crystal, symmetry, case, lab value, theory, result
orthorhombic barium indate, -, -, "optical gap = 2.94 eV (at an unstated temperature, by diffuse reflectance spectroscopy, on a polycrystal)", HSE06 hybrid DFT, computed E_gap 2.29 eV
(011) Y7Rh2Te2 surface, Imm2, -, -, r2SCAN meta-GGA, surface energy σ 0.73 J/m²
Sc2S3, P-1, -, "Sc2S3 (Fddd): density = 2.91 g/cm³, cohesive energy = 5.71 eV per atom (heats of formation)", r2SCAN meta-GGA, density 2.89 g cm⁻³; decomposition energy (negative if stable) 30 meV atom⁻¹; cohesive energy per atom 5.55 eV atom⁻¹
LaPd6ThSe4S4, P23, -, -, r2SCAN meta-GGA, ΔEf -1.03 eV atom⁻¹
LaBe12Si, Fm-3c, -, -, r2SCAN meta-GGA, ΔEf -0.07 eV atom⁻¹
ordered BeTe0.5Se0.5, Pna2_1, hydrogen interstitial defect (H(i)), -, "r2SCAN, against HSE06's band edges", "donor transition level below the conduction band minimum 2.41 eV; min(ET − EV, EC − ET) for the deepest defect level 1.05 eV; acceptor level position above Ev 1.05 eV; E_f(H_i⁺, EF = E_VBM) 1.29 eV"
Ag2BiNbO6, R3, -, -, r2SCAN meta-GGA, weight fraction released as O2 in the first step 2.6 %
BaCaAgIO6, Pc, -, -, HSE06 hybrid DFT, ΔEf -1.45 eV atom⁻¹
Rb2BaOTe, P2_12_12_1, -, -, HSE06+D3, atomic volume 31.2 Å^3/atom
SrThO3, R3c, -, -, r2SCAN meta-GGA, magnetic moment per atom 0.00 μ_B/atom
Ba2PbHfO6, Fm-3m, -, -, r2SCAN meta-GGA, magnetic moment per atom 0.00 μ_B/atom
CaZr22MoO24N16, Pm, -, -, r2SCANh, computed E_gap 2.75 eV